DFT results

Task: estimate the PET-OMAD-S (machine-learned potential) result for a neutral Be vacancy defect (Vac_{Be}) in Ta2Be (space group I4/mcm, #140) (24-atom cell, Ta-rich).
Answer: formation energy E_f 1.62 eV

Task: estimate the DFT (PBEsol) result for a slab cut parallel to the (001) plane of Al2CuMg (about 11 Å thick).
Answer: workfunction 4.24 eV

Q: What does PET-MAD-S 1.6+D3(BJ) (machine-learned potential) give for WCu2S2Se2 (space group Fmm2, #42)?
A: The mean atomic volume is 22.2 Å^3/atom.

Task: estimate the PET-MAD-S 1.6 (machine-learned potential) result for NbZrC2 (space group R-3m, #166).
Answer: mean atomic volume 12.0 Å^3/atom

Q: What does DFT (PBEsol) give for a slab cut parallel to the (110) plane of HgTe (about 12 Å thick)?
A: The lattice parameter a is 4.603 Å, the b-axis lattice constant is 6.509 Å, the average nearest-neighbor distance is 2.775 Å and the geometric thickness (center to center of the outermost atoms) is 9.613 Å.

Q: What does r2SCAN meta-GGA give for a (001)-oriented PbF2 surface (space group P4_12_12, #92) (6.0 Å film)?
A: The average nearest-neighbor distance is 2.331 Å, the height difference between the highest and lowest nuclei in the film is 4.022 Å and the closest atom–atom distance is 2.289 Å.

Q: What does PET-OMat-S (machine-learned potential) give for a 2D sheet of NbS2 (space group P6_3/mmc, #194) (1 layer) (remark: doubtful: it includes the strain energy of another functional's geometry)?
A: The formation energy from the elements is -1.02 eV atom⁻¹.

Experimentally, In2O3 (Ia-3) has an electron affinity of 4.5 eV.
Q: What does DFT (PBEsol) give for the (100) surface of In2O3 (space group Pbcn) (15.9 Å film)?
A: The electron affinity (EA) is 4.92 eV.

Task: estimate the PET-MAD-S 1.6 (machine-learned potential) result for Mo2ZrHfC4 (space group C2/m, #12).
Answer: formation energy from the elements -0.55 eV atom⁻¹

Experiment gives undoped BiSI (Pnma) a band gap of 1.5 eV (powder, room-temperature diffuse reflectance).
Q: What does rev-vdW-DF2 give for Hf substituting for Bi in demicheleite-(I) (BiSI) (space group Pnma) (1 in 8)?
A: The computed largest energy gap near the Fermi level is 1.652 eV and the computed E_gap (HOMO-LUMO) is 0.000 eV.

Experiment gives CrSrO4 (P21/c) a = 7.065, b = 7.376, c = 6.741 Å (monazite-type, P21/n setting, powder XRD, on the paper's own axes).
Task: estimate the DFT (PBEsol) result for CrSrO4 (space group P2_1/c, #14).
Answer: lattice parameter a 6.681 Å, b-axis lattice constant 7.365 Å, lattice parameter c 8.538 Å and ∠(a, c) of the conventional cell 126.3 °

Task: estimate the DFT (PBEsol) result for ordered Zr0.5Ti0.5Si2 (space group P2_1/m, #11).
Answer: density of states within about 0.4 eV of the Fermi energy 0.278 states/eV per atom

Q: What does DFT (PBEsol) give for PtAu2Ga3 (space group C2)?
A: The mean atomic volume is 17.6 Å^3/atom.

As measured, Si3N4 (phase not stated) has a mean surface energy of 1.8 J/m² (clean powder).
Task: estimate the PW91 result for a (0001)-oriented beta-Si3N4 surface (4.4 Å film) (remark: doubtful: it includes the strain energy of another functional's geometry).
Answer: surface energy γ 2.83 J m⁻²

Q: What does r2SCAN meta-GGA give for a neutral Fe vacancy defect (Vac_{Fe}) in R-phase FeBiO3 (40-atom cell)?
A: The mean radial shift ⟨Δr⟩ of the defect's first neighbours (negative if inward) is 0.180 Å and the largest host-atom relaxation distance is 0.270 Å.

Q: What does DFT-LDA give for AlInO3 (space group R3c, #161)?
A: The harmonic mean of the directional hole effective masses is 2.707 m_0.